DFT results

DFT-r2SCAN gives the (110) surface of TaWO4 in I41md (7.4 Å film) a work function of 4.9 eV.
RPBE predicts that the (10-10) surface plane of NiMn in R-3m, No. 166 (slab thickness = 7.7 Å) (remark: doubtful) has a work function of 4.4 eV.
PBE+D3 predicts that the (110) surface plane of CuAu-type NaBi (slab thickness = 7.2 Å) has a work function of 3.7 eV.
DFT-PBEsol predicts that a (100) film of InBi (~10 Å thick) has a work function of 4.0 eV.
DFT-r2SCAN gives the (110) surface plane of half-Heusler YPtSb (slab thickness = 6.9 Å) (remark: doubtful) a work function of 3.7 eV.
In the lab, Sn (I41/amd) shows a work function of 4.42 eV. RPBE predicts that the (110) surface plane of beta-Sn (slab thickness = 6.2 Å) has a work function of 4.0 eV.
WC predicts that the (110) surface plane of CsCl-type TiZn (slab thickness = 4.4 Å) has a work function of 4.4 eV.
DFT-PBE predicts that the (001) surface plane of Ni3Al4 in C2/m, No. 12 (slab thickness = 4.6 Å) has a work function of 4.4 eV.
r2SCAN+rVV10 predicts that the (110) surface plane of BaSi2 in I4_1/amd, No. 141 (slab thickness = 6.6 Å) has a work function of 3.1 eV.
DFT-PBEsol gives the (110) surface plane of MnFePdNi in Pmm2, No. 25 (slab thickness = 4.3 Å) a work function of 4.7 eV.
DFT-PBEsol gives the (100) surface plane of CoNiSi4 in C2/m, No. 12 (slab thickness = 6.2 Å) a work function of 5.0 eV.
DFT-PBEsol gives the (10-10) surface plane of MnBi in P6_3/mmc, No. 194 (slab thickness = 7.3 Å) a work function of 4.4 eV.
DFT (LDA) gives the (100) surface plane of monoclinic CoGe in C2/m, No. 12 (slab thickness = 17.1 Å) a work function of 4.3 eV.
Experiment gives C (P63/mmc) a work function of 4.8 eV (film, 7 layers, Kelvin probe force microscopy in ultra-high vacuum). rev-vdW-DF2 gives a sheet of C in Fmmm, No. 69 (2-layer stack) (remark: doubtful) a work function of 4.5 eV.
DFT-r2SCAN predicts that Se substituting for S (next to 1 Nb and 2 Ta) in a sheet of Ta3NbS8 (1 in 24) has a work function of 6.0 eV.
DFT (LDA) gives a sheet of TiS2 in P-3m1, No. 164 (layer number N = 1) a work function of 5.9 eV.
DFT-PBEsol gives the (110) surface plane of L10 PtFe in P4/mmm, No. 123 (slab thickness = 3.8 Å) a work function of 5.1 eV.
DFT-r2SCAN predicts that the (100) surface plane of Nb2Mo3 in C2/m, No. 12 (slab thickness = 6.5 Å) has a work function of 4.0 eV.
DFT-PBEsol gives the (110) surface plane of TiVSi4 in F222, No. 22 (slab thickness = 8.1 Å) a work function of 4.2 eV.
PBE+D3 predicts that the (11-20) surface of 1H-CaAlSi in P-6m2 (10.5 Å film) has a work function of 4.3 eV.
DFT-r2SCAN gives a (101) film of TiH2 (~8 Å thick) a work function of 4.0 eV.
DFT-PBE gives the (001) surface plane of monteponite (CdO) (slab thickness = 9.6 Å) (remark: doubtful) a work function of 4.9 eV.
DFT-PBEsol predicts that Ti substituting for Hf in a sheet of HfPtSe2Te2 (1 in 6) (remark: doubtful) has a work function of 4.4 eV.
DFT-r2SCAN gives a (010) film of TaMo (approximately 9 Å thick, {110} in cubic notation) a work function of 4.7 eV.